Calculated properties

Compound & Space group & System & Theory & Remark & Result & lab value \\
\hline
rhombohedral ordered Mg$_{0.5}$Zn$_{0.5}$O & No. 166 & +2.4% biaxial strain parallel to (0001), zero out-of-plane strain & HSE06@PBE & - & calculated smallest direct gap 4.405 eV & Mg0.5Zn0.5O (alloy, P63mc): band gap = 4.5 eV (film) \\
rhombohedral silver tantalate & No. 167 & - & RPBE & - & calculated band gap 2.05 eV & - \\
ZrTi3Si3Ge & Pm & - & PW91 & - & density of states within about 0.2 eV of the Fermi level 0.312 states/eV per atom & - \\
hexagonal ReWTe$_{4}$ & No. 187 & at p = 4 GPa & PBE & - & density of states within about 0.2 eV of the Fermi level 0.568 states/eV per atom; spin polarisation near the Fermi level 27.08 %; largest spin moment on one atom 0.484 μB & - \\
orthorhombic Nb$_{2}$MoHfN$_{4}$ & No. 25 & - & PBE & - & volume 10.7 Å³/atom & - \\
trigonal ordered Cd$_{0.5}$Zn$_{0.5}$O & No. 156 & (0001) plane strained biaxially by +2% & PBE+D3 & without LO-TO splitting & highest zone-center phonon 501 cm-1 & - \\
monoclinic Si$_{2}$GeN$_{4}$ & No. 11 & uniaxially strained by -2% along [010] & PBEsol & - & lowest optical phonon at the zone centre (negative if imaginary) 137.6 cm⁻¹ & - \\
NiSi2 & Fm-3m & - & PBE+SOC & - & calculated band gap 0.00 eV & - \\
B1 lead telluride & - & - & GW (G₀W₀@PBE) & - & calculated band gap 0.99 eV & band gap = 0.32 eV (298 K) \\
delta-tantalum nitride & No. 225 & - & PBE & - & density 15.02 g/cm³; mean distance to the nearest neighbour 2.209 Å; lattice constant a 4.418 Å; mean distance from the Ta site to its 6 nearest neighbours 2.209 Å & density = 15.6 g/cm³ (δ, fcc), a = 4.33 Å (cubic) \\
tetragonal dihafnium nitride & No. 136 & at p = 16 GPa & r2SCAN & - & lattice constant a 5.193 Å; lattice constant c 3.174 Å; density 14.39 g/cm³; mean distance to the nearest neighbour 2.165 Å; shortest distance from Hf to its first shell of neighbours 2.165 Å; longest distance from Hf to its first shell of neighbours 2.189 Å & - \\
PdTe2 & P-3m1 & - & TPSS & without LO-TO splitting & highest zone-center phonon 178 cm-1 & - \\
orthorhombic ordered Ta$_{0.5}$Nb$_{0.5}$N & No. 25 & - & PET-OMat-S (machine-learned potential) & - & shear modulus (Hill average) 219.9 GPa; Young's modulus (Hill average) 540.2 GPa; Poisson's ratio (Hill average) 0.228; longitudinal speed of sound in a polycrystal 7.415 km/s; transverse speed of sound in a polycrystal 4.400 km/s; elastic Debye temperature 651.7 K & - \\
iron selenide & - & 2D sheet, isotropic in-plane strain of +1.5% & PBE & doubtful & density of states within about 0.2 eV of the Fermi level 0.664 states/eV per atom & - \\
Al2PAs & R3m & -1.5% biaxial strain in the (0001) plane & MACE-MPA-0 (machine-learned potential) & - & energy relative to the unstrained cell 5.555 meV/atom; mean in-plane stress, positive in tension -2.734 GPa & - \\
trigonal PbMoCSn & No. 156 & - & PBE & - & density of states within about 0.2 eV of the Fermi level 0.677 states/eV per atom; mean Fermi velocity 4.452 10⁵ m/s & - \\
rhombohedral Ni$_{3}$Li$_{2}$SbO$_{8}$ & No. 166 & - & PBE & - & magnetic moment 0.21 μB/atom & - \\
HfGeTi2O8 & Pmm2 & -1% biaxial strain in the (001) plane & r²SCAN+rVV10 & - & electron effective mass 0.57 m_e & - \\
anhydrite (calcium sulfate) & - & (001) plane strained biaxially by -0.8% & r2SCAN & - & hole mass (harmonic mean over directions) 3.396 m_e; energy relative to the unstrained cell 1.275 meV/atom; mean in-plane stress, positive in tension -1.509 GPa & - \\
double perovskite ReBa$_{2}$LiO$_{6}$ & - & - & PBEsol & - & lattice constant a 8.067 Å; density 7.134 g/cm³; mean distance to the nearest neighbour 2.102 Å & a = 8.118 Å (cubic ordered perovskite) \\
orthorhombic ordered AlP$_{0.75}$As$_{0.25}$ & No. 38 & constrained to the Ga$_{4}$P$_{3}$As lattice & PBEsol & - & bulk modulus 88 GPa & - \\
rhombohedral BiNbLi$_{2}$O$_{6}$ & No. 148 & (0001) plane strained biaxially by +1.6% & HSE06@PBE & - & calculated smallest direct gap 3.182 eV & - \\
PtNi3Si4 & Pmc21 & +2% uniaxial strain along [100] & SevenNet-l3i5 (machine-learned potential) & - & volume 12.9 Å³/atom & - \\
Li3Bi & P63/mmc & +2.4% uniaxial strain along [11-20], other dimensions held & PBEsol & - & lowest optical phonon at the zone centre (negative if imaginary) 37.00 cm⁻¹ & - \\